- Be2Zn2STe3 in #25: r2SCAN harmonic average of the effective mass of holes over crystal directions 0.319 m₀
- CsRbAlGaS4 in #5: rev-vdW-DF2 (remark: doubtful: it includes the strain energy of another functional's geometry) ΔE_mix vs. C2 CsRbAl2S4 and C2 CsRbGa2S4 1.351 meV/atom
- CsRbGa2S4 in #5: r2SCAN (remark: doubtful) electron effective mass m* 0.33 m₀
- Hf3Ru6In2Ga in #71: LDA (VWN) DOS near EF (about ±0.4 eV) 0.933 states/eV per atom
- Rb2Cu2TeSe in Amm2: r2SCAN atomic volume 35.6 Å³/atom
- ordered InAs0.5Sb0.5 in #25: r2SCAN formation energy -0.30 eV/atom
- AgCd2AlTe4 in #121: PET-MAD-S 1.6+D3(BJ) (machine-learned potential) atomic volume 32.3 Å³/atom
- Mg2CdTeSe2 in P21: PBEsol harmonic average of the effective mass of holes over crystal directions 0.402 m₀, polycrystalline shear modulus in the Voigt-Reuss-Hill approximation 13.44 GPa, E_Hill 36.63 GPa, highest phonon frequency at q = 0 for the cell used in the calculation 282.0 cm-1, ΔE_mix vs. Cmc21 Mg2CdTe3 and Cmc21 Mg2CdSe3 10.53 meV/atom, Poisson's ratio νH in the Hill approximation 0.363
- MgZn4S4Te in #160: r2SCAN+rVV10 atomic volume 21.6 Å³/atom
- LaInGe in P3m1: r2SCAN mass per unit volume 6.625 g cm⁻³, avg. NN distance rNN 2.858 angstrom, a-axis length 4.429 angstrom, c 4.815 angstrom, average distance from the La site to its 12 nearest neighbors 3.532 angstrom
- Al2InSe2S2 in #8: PBEsol bulk elastic modulus 59 GPa
- Cu2ZnGeTeSe3 in #1: r2SCAN atomic volume 23.1 Å³/atom
- Sc2SiO5 in Cmc21: r2SCAN minimum optical phonon frequency ω_min at the Γ point (imaginary modes negative) 134.0 cm-1, average electronic part of the relative permittivity 3.679, long-wavelength index of refraction (isotropic average) 1.918; vs experiment: Sc2SiO5 (monoclinic C2/c): refractive index = 1.86 (single crystal, greatest principal value)
- Hf2Rh in #164: r2SCAN formation energy -0.42 eV/atom; vs experiment: Hf2Rh (Fd-3m): formation enthalpy = -201 kJ/mol (give or take 0.016)
- InBi5S2Se2Te5 in Cm: r2SCAN+D3(BJ) formation energy -0.37 eV/atom
- ordered Al0.8Ga0.2N in #71: HSE06 formation energy -1.09 eV/atom